DFT results

DFT-PBEsol gives Li2H4O2BrI (Pmm2) a computed bandgap of 3.88 eV.

evGW0@r2SCAN gives Cd2 O1 S1 Te4 Zn4 (C2) a computed bandgap of 1.09 eV.

DFT-HSE06 gives La2 O2 S3 Sr2 (C2/m) a computed bandgap of 3.24 eV.

HSE06+D3(BJ) gives Nb3 S4 Ta3 (Amm2) (remark: doubtful: it relaxed to a cell whose proportions differ from the given one's by over 8%) a computed bandgap of 0.00 eV.

B3LYP gives Ba2 Cl6 Sr1 (P-62m) (+4.5% shear strain between [1-100] and [0001]) a computed bandgap of 6.04 eV.

DFT (LDA) predicts that ZrTiTe4 (P2/m) (-1.2% biaxial strain in the (100) plane) has a computed bandgap of 0.00 eV.

DFT-HSE06 predicts that S2 Se2 Te1 Zn5 (R3m) (+1.5% biaxial strain in the (10-10) plane) has a computed bandgap of 1.02 eV.

AM05 predicts that Cd4 O5 Sr1 (I4/m) has a computed bandgap of 0.34 eV.

DFT-HSE06 gives rhombohedral LaFeO3 (R-3c) (remark: doubtful) a computed bandgap of 1.93 eV.

DFT (LDA) predicts that Sn4Te3S2Se3 (Cm) has a computed bandgap of 0.00 eV.

HSE06+D3(BJ) predicts that Ag4TeSe (P4mm) has a computed bandgap of 0.93 eV.

DFT-HSE06 predicts that Ga2 In1 Lu1 N4 (I-4) has a computed bandgap of 2.59 eV.

TM predicts that Mo1 Nb1 P3 Zr1 (R3) (on the lattice of TaNbMoP3) has a computed bandgap of 0.00 eV.

DFT-PBEsol predicts that silver chromite (Cmcm) has a computed bandgap of 0.72 eV. Measurements on AgCrO2 (R-3m) find a band gap of 1.68 eV.

DFT-HSE06 gives Al4 As1 N1 P2 (P-4m2) (on the lattice of Ga4NP2As) a computed bandgap of 1.61 eV.

DFT-HSE06 gives Ru1 Ta1 (Pnma) a computed bandgap of 0.00 eV.

evGW@r2SCAN gives copper(I) tetracyanoborate (P-43m) (-0.8% biaxial strain in the (001) plane) a computed bandgap of 6.32 eV.

rev-vdW-DF2 predicts that Mo5Ge2Si3 (P4/mmm) has a computed bandgap of 0.00 eV.

DFT-PBEsol gives Ge1 Ir1 La1 (I4_1md) a computed bandgap of 0.00 eV. Experimentally, it has a band gap of 0 eV (tI12 (LaPtSi), a metal, no gap).

DFT-HSE06 gives Al1 Mg6 Pd2 (P-3m1) a computed bandgap of 0.00 eV.

GW (G0W0 from r2SCAN) gives aluminum phosphide (P4_2/mnm) (-3% uniaxial strain along [001]) a computed bandgap of 2.79 eV. Experimentally, unstrained AlP (adamantine, F-43m) has a band gap of 2.41 eV (300 K).

TASK predicts that InGa2Sb3 (C222) has a computed bandgap of 0.40 eV.

GW (G0W0 from r2SCAN) predicts that YScIn2N4 (R-3m) (at 15 GPa) has a computed bandgap of 2.94 eV.

DFT-HSE06 predicts that Hg4 Mg2 S5 Se1 (Cm) has a computed bandgap of 1.45 eV.

LDA+SOC predicts that Ca1 Pb2 Sn1 Te4 (P4/mmm) (-2.4% biaxial strain in the (001) plane) has a computed bandgap of 0.00 eV.

DFT-PBEsol predicts that As2 Ga3 In1 N2 (R3m) has a computed bandgap of 0.00 eV.

HISS predicts that chalcopyrite cadmium tin arsenide has a computed bandgap of 0.64 eV. Experiment gives it a band gap of 0.26 eV.

DFT-HSE06 gives O1 Y3 Zr1 (Pm-3m) a computed bandgap of 0.00 eV.

DFT (LDA) predicts that Au3Cd2 (I4/mmm) has a computed bandgap of 0.00 eV.

LDA+U gives As1 Lu1 O8 V1 Y1 (I-4m2) a computed bandgap of 3.60 eV.

DFT-PBEsol gives Mn1 Se2 Zn1 (R-3m) (remark: not the ground state) a computed bandgap of 0.00 eV.

DFT-HSE06 predicts that Lu1 S4 V1 (C2/c) (on the lattice of LuNbS4) has a computed bandgap of 0.59 eV.